DFT results

According to PET-OMat-S (machine-learned potential), ordered Ge$_{0.75}$Si$_{0.25}$ (#156) has an average volume per atom of 22.9 Å3/atom.
At the GGA-PBEsol level, PtAl (#123) shows an average volume per atom of 14.4 Å3/atom.
According to WC, SrFBr (#129) (on the lattice of SrFCl) has a m$_{e}$* of 0.46 m0.
At the GGA-PBE level, rock-salt titanium mononitride (+3% shear strain between [001] and [110]) shows an electronic density of states near the Fermi level (within about 0.2 eV) of 0.426 states/eV per atom, a mean Fermi speed of 6.938 10⁵ m/s, a total energy per atom referenced to zero strain of 4.408 meV per atom and a σ$_{shear}$ of 4.928 GPa.
When Co (Fm-3m) is measured, the C12 is 160 GPa (298 K), the C44 is 92 GPa (298 K) and the Poisson's ratio is 0.337 (β (fcc), 298 K). When Co (P63/mmc) is measured, the longitudinal speed of sound is 5.73 km/s (298 K) and the transverse speed of sound is 3000 m/s. When Co (cubic close-packed (fcc), nanocrystalline, Fm-3m) is measured, the ordered moment is 1.8 μB (film, 21.6 nm, for Co, 300 K, SQUID magnetometry). According to GGA-PBE, Co (Fm-3m) has an elastic modulus C$_{12}$ of 174.4 GPa, an elastic modulus C$_{44}$ of 147.2 GPa, a highest spin moment of any atom of 1.731 Bohr magnetons, a ν$_{H}$ of 0.293, a polycrystalline longitudinal sound velocity of 6.293 km/s and a transverse wave speed c$_{T}$ in a polycrystalline solid of 3.406 km/s.
At the PET-OMat-S (machine-learned potential) level, MgBiVO$_{5}$ (#14) (+0.8% biaxial strain in the (001) plane) shows an average volume per atom of 14.7 Å3/atom.
At the r²SCAN level, LiFe$_{11}$O$_{17}$ (#8) shows a magnetization M of 0.52 μB per atom.
According to LDA, ordered Ta$_{0.5}$Nb$_{0.5}$P (#25) (-1.5% biaxial strain in the (010) plane) has an electronic density of states near the Fermi level (within about 0.2 eV) of 0.113 states/eV per atom.
At the HSE06@PBE level, WMoSe$_{3}$Te (#156) shows a computed electronic band gap of 1.19 eV.
According to PBE+U, Ni2SbVO6 (R3) has a highest spin moment of any atom of 1.880 Bohr magnetons.
At the PBEsol+D3(BJ) level, LiOH (anhydrous lithium hydroxide) (#129) (-0.8% uniaxial strain along [110]) shows a computed electronic band gap of 4.26 eV.
At the revTPSS level, YHfRu$_{2}$ (#123) (-3.6% biaxial strain in the (001) plane) shows an electronic density of states near the Fermi level (within about 0.2 eV) of 0.408 states/eV per atom and a mean Fermi speed of 6.824 10⁵ m/s.
As measured, TiO2 (P42/mnm) has a highest zone-centre phonon of 826 cm⁻¹ (rutile, Raman). At the PET-OMAD-S+D3(BJ) (machine-learned potential) level, rutile titania (remark: without LO-TO splitting) shows a highest optical phonon frequency at Γ of 799 cm-1.
According to r²SCAN, Ag$_{7}$CuNi$_{4}$Sn$_{4}$ (#6) has an electronic density of states near the Fermi level (within about 0.4 eV) of 0.415 states/eV per atom.
According to GGA-PBEsol, IrRhCo$_{2}$ (#166) has an average volume per atom of 12.4 Å3/atom.
In the lab, CuSbS2 (Pnma) shows a volume of 20.69 Å³/atom (diffraction). At the MACE-MPA-0+D3(BJ) (machine-learned potential) level, chalcostibite copper antimony disulphide shows an average volume per atom of 20.2 Å3/atom.
According to GGA-PBE, Sn$_{3}$Si$_{4}$C$_{5}$Ge$_{2}$ (#8) (at 4.5 GPa) has an average volume per atom of 14.9 Å3/atom.
As measured, unstrained SrTiO3 (Pm-3m) has a band gap of 3.2 eV (298 K). At the PBEsol+SOC level, cubic strontium titanium oxide (#221) (-1% biaxial strain in the (001) plane) shows a computed electronic band gap of 1.88 eV.
According to optB88-vdW, LiCuClBr (#156) has a formation energy from the elements of -1.19 eV atom⁻¹.
According to LDA, ZnGe$_{2}$SnO$_{5}$ (#156) (remark: doubtful: it includes the strain energy of another functional's geometry) has a formation energy from the elements of -1.34 eV atom⁻¹.
At the r²SCAN level, Pb$_{2}$NiWO$_{6}$ (lead nickel tungstate) (#225) (-2% uniaxial strain along [001]) shows a density of 10.03 g/cm³, an average distance from each atom to its closest neighbor of 2.102 Å, a shortest Pb nearest-neighbour distance of 2.792 Å, a d$_{max}$ from Pb to its first coordination shell of 2.829 Å and a mean lateral strain ε$_{lat}$ of 0.693 %.
According to PET-OMAD-S (machine-learned potential), a sheet of GeSe (+1.2% uniaxial strain along a shortest lattice vector) (remark: without LO-TO splitting) has a highest optical phonon frequency at Γ of 230 cm-1.
At the GGA-PBE level, a free-standing 2D crystal of ordered HfSe$_{1.5}$S$_{0.5}$ (+0.8% uniaxial strain along a shortest lattice vector) shows a VBM depth below vacuum of 5.71 eV.
At the r²SCAN level, In4NPAs2 (P-42m) (remark: doubtful) shows an electronic density of states near the Fermi level (within about 0.2 eV) of 0.039 states/eV per atom.